DFT results

| formula | space group | system | functional | energy of formation [eV per atom] | observed |
|---|---|---|---|---|---|
| Zn2Si2As3P | C2 | - | DFT (r2SCAN) | -0.31 | - |
| YNi5Al7 | Imm2 | - | DFT (r2SCAN) | -0.61 | - |
| tetragonal TlInTe2 | I4/mcm | - | DFT (r2SCAN) | -0.49 | - |
| Sr8Cu16O15Se | Fmm2 | - | hybrid DFT (HSE06) | -1.39 | - |
| NbIn31Sn16S16 | P2 | - | r2SCAN+rVV10 | -0.26 | - |
| Ni7O8 | Fm-3m | - | DFT (r2SCAN) | -1.16 | - |
| MnCo2Ga4 | R-3m | - | DFT (r2SCAN) | -0.22 | - |
| HfSeI | Pmmn | - | DFT (r2SCAN) | -1.25 | - |
| RbCr3O8 | C2/m | - | r2SCAN+rVV10 | -2.09 | - |
| KMg4(PO4)3 | Pnnm | - | DFT (r2SCAN) | -2.82 | - |
| MgZnSnO4 | Imma | - | DFT (r2SCAN) | -2.09 | - |
| GdSbI6 | C2 | - | r2SCAN+rVV10 | -0.98 | - |
| In11Sb3O24 | P1 | - | DFT (r2SCAN) | -1.77 | - |
| AuInI4 | I-4 | - | r2SCAN+rVV10 | -0.36 | - |
| Pd6InBi | P4/mmm | - | DFT (r2SCAN) | -0.39 | - |
| Ca2MnPt2 | Immm | - | DFT (r2SCAN) | -0.86 | - |
| MnFe2Co3 | P4/mmm | - | DFT (r2SCAN) | -0.23 | - |
| Ag16Ge7O21(CO3) | P1 | no spin | hybrid DFT (HSE06) | -0.85 | - |
| orthorhombic ZnSiN2 | - | - | r2SCAN+rVV10 | -1.02 | - |
| Mg2Zn3SeS4 | Cm | - | DFT (r2SCAN) | -1.21 | - |
| Ba7CaGa32O56 | C2 | - | DFT (r2SCAN) | -2.29 | - |
| ScCo2GeC | Cmcm | - | DFT (r2SCAN) | -0.39 | - |
| Ag2CdSiS4 | I-42m | - | r2SCAN+rVV10 | -0.55 | - |
| Cd5OS4 | I-4 | - | hybrid DFT (HSE06) | -0.80 | - |
| YPt5Si | P4/mmm | - | DFT (r2SCAN) | -0.98 | - |
| Ta4NiGa | I422 | - | DFT (r2SCAN) | -0.25 | - |
| NaMgF3 | Pnma | - | r2SCAN+rVV10 | -3.55 | formation enthalpy -1702 kJ/mol (powder, 298 K, precipitation calorimetry) |
| AgGaGe2Se6 | Cc | - | r2SCAN+rVV10 | -0.38 | - |
| Li3MnCr2O6 | P-1 | - | r2SCAN+U | -2.32 | - |
| La3BiS6 | P21/m | - | DFT (r2SCAN) | -1.98 | - |
| Fe5Co | Cmmm | - | DFT (r2SCAN) | -0.09 | - |
| SrCa2F6 | I4/mmm | - | DFT (r2SCAN) | -4.23 | - |